Computed values

Task: estimate the DFT-PBE result for monoclinic ordered Ga0.8Al0.2As (Cm) (uniaxially strained by +1% along [010]).
Answer: harmonic average of the effective mass of holes over crystal directions 0.069 m₀, energy relative to the unstrained structure 0.775 meV atom⁻¹ and uniaxial normal stress (compression negative) 1.034 GPa

Task: estimate the SCAN result for an atomically thin sheet of ordered WS0.5Se1.5 (remark: doubtful).
Answer: ionization potential 5.59 eV

Q: What does rVV10 give for monoclinic ordered Ta0.25Nb0.75N (C2) (under +0.75% shear between [100] and [001]) (remark: doubtful: the k-points may have missed a band edge, or a crossing of bands)?
A: The conduction-band effective mass is 0.51 m₀.

Q: What does MACE-MPA-0+D3(BJ) (machine-learned potential) give for orthorhombic KAuO5 (Ibam) (remark: doubtful: it relaxed to a cell whose proportions differ from the given one's by over 8%; without LO-TO splitting)?
A: The ω_max(Γ) is 791 cm⁻¹.

Q: What does DFT-r2SCAN give for orthorhombic MgZrTiO5 (Amm2)?
A: The volume is 12.4 Å³ per atom.

Q: What does DFT-PBEsol give for hexagonal Li3Ag (P6_3/mmc)?
A: The length of lattice vector a is 5.706 angstrom, the c is 4.635 angstrom, the ρ_calc is 3.270 g cm⁻³, the mean nearest-neighbor separation is 2.766 angstrom and the shortest Ag–X distance (X any atom) is 2.810 angstrom.

Task: estimate the DFT-PBE result for monoclinic YAl3N4 (Cm).
Answer: computed E_gap 2.51 eV

Q: What does rigid-ion Morse (force field) give for CaTiO3 (Amm2) (remark: doubtful)?
A: The volume is 11.4 Å³ per atom.
In experiments on CaTiO3 (Pnma), the volume is 11.18 Å³/atom (diffraction).